DFT-r2SCAN gives GaCu2Y3 (space group No. 164) a shear modulus of 36 GPa and a Young's modulus of 93 GPa.
DFT-HSE06 predicts that Cd4CsAs3 (space group No. 123) has a volume of 28.4 Å³/atom. In the lab, Cd4CsAs3 (P4/mmm) shows a volume of 27.29 Å³/atom (200 K, diffraction).
PBEsol+DMFT at 600 K with U = 5.6 eV and a fixed double counting, paramagnetic predicts that Fe5Co6Si (space group Immm) (u: 5.6, double counting: fixed, bands: pbesol, kelvin: 600) has a paramagnet's gap by DMFT of 0.0 eV, a paramagnet's largest lasting local moment along one axis by DMFT of 2.47 μB and a largest instantaneous local moment along one axis by DMFT of 2.72 μB.
DFT-HSE06 gives WYSrBaO6 (space group No. 2) a calculated least direct gap of 0.94 eV.
a constant relaxation time in r2SCAN with spin-orbit coupling predicts that SrCaSi (space group Pnma) (temperature: 900) has a Seebeck coefficient without doping at 900 K of -314 μV/K.
DFT-r2SCAN predicts that Y2SbO2 (space group I4/mmm) has a shear modulus of 36 GPa and a Young's modulus of 93 GPa.
an optimally tuned hybrid (PBE-based) predicts that Ta2O5 (space group C2) has a tuned share of exact exchange at short range of 22.0 % and a spread of the Wannier function that it's tuned on of 1.14 Å².
DFT-r2SCAN predicts that Nd4ZnS3 (space group I4/mmm) has a volume of 24.7 Å³/atom.
r2SCAN+rVV10 predicts that In2Hg3Se6 (space group No. 146) has a density of 6.83 g/cm³, an energy above competing phases of 22 meV/atom and a cohesive energy of 2.59 eV/atom.
DFT-HSE06 predicts that rock-salt CaO (space group Fm-3m) has a formation energy of -3.00 eV/atom. Measurements on CaO (Fm-3m) find a formation enthalpy of -635.09 kJ/mol.
DFT-r2SCAN predicts that BiNiCe (space group No. 216) has a relative energy of the ZrBeSi-type form of 94 meV per atom.
DFT-r2SCAN gives Sc5Te4 (space group No. 87) (remark: the magnetic order is undecided) a net magnetic moment of 0.47 μB/atom.